Computed values

Compound  Symmetry  System  Method  V/N [Å^3/atom]  experiment
Ge₃C  #166  -  PET-OMat-S (machine-learned potential)  17.7  -
Zr2TiZn  P4/mmm  -  GGA-PBEsol  18.8  -
ScY₂AlN₄  #10  -  GGA-PBEsol  12.1  -
Y2CuAu  Fm-3m  -  PBEsol+U  21.3  -
Nb₂S₅  #12  -  GGA-PBEsol  26.0  -
MgZn₃Se₃Te  #156  -  WC  24.6  -
Rb₂Ca₂SbBi  #99  -  rev-vdW-DF2  42.0  -
YScCSe  #164  -  HSE  18.2  -
TaNi  #129  -  r²SCAN  14.3  -
TiSi₃C₄  #38  -  WC  11.0  -
Sr₂GeO₄  #40  -1% (010) biaxial strain  r²SCAN  15.4  -
Al₈PAs₇  #160  -  r²SCAN  22.6  -
Rb₂KTcO₄  #82  external pressure of 5 GPa  PET-OMat-S (machine-learned potential)  18.4  -
ZrTi₃Si₄  #8  under uniaxial strain of +2% in the [100] direction  vdW-DF-cx  15.6  -
CoNi₅  #123  under uniaxial strain of -0.8% in the [110] direction  GGA-PBEsol  10.4  -
Zr4S5Se3  Cm  -  r²SCAN+D3(BJ)  23.8  -
AuCrS₂  #166  -1% (101̄0) biaxial strain  GGA-PBEsol  18.1  unstrained AuCrS2 (R3m): volume = 18.78 Å³/atom (diffraction)
CaLaPdCu  #38  -  GGA-PBEsol  23.6  -
Sc₂Ru₂Al  #71  +1.6% (001) biaxial strain  r²SCAN  17.9  -
SiS₂  #33  -  r²SCAN+D3(BJ)  21.3  SiS2 (I-42d): volume = 21.34 Å³/atom (diffraction)
Ag₄Sn₂S₂TeSe₃  #1  -  GGA-PBEsol  26.5  -
Mg3SnSe4  Cmmm  -  TM  22.0  -
In₃Ga₃NPSb₄  #25  -  r²SCAN  26.6  -
Ag2BiSbSe4  P2/m  -  r²SCAN  24.4  -
Ti3AuN  Pm-3m  -  GGA-PBEsol  13.7  -
Ta2RuAl3  R-3m  -  HSE  15.2  -
GeSiC₂  #160  external pressure of 5 GPa  r²SCAN+D3(BJ)  11.3  -
zinc-blende GaAs  #216  under uniaxial strain of +4.5% in the [001] direction  WC  23.4  unstrained GaAs (F-43m): volume = 22.59 Å³/atom (diffraction)
Ir  #166  -  HSE  14.0  Ir (Fm-3m): volume = 14.15 Å³/atom (diffraction)
CaPdH₄  #71  -  GGA-PBEsol  10.3  -
SrGaB2O6  R-3  -  r²SCAN  11.3  -
Pt3Mg  Pm-3m  -  rSCAN  15.2  Pt3Mg (P4/mmm): volume = 14.00 Å³/atom (diffraction)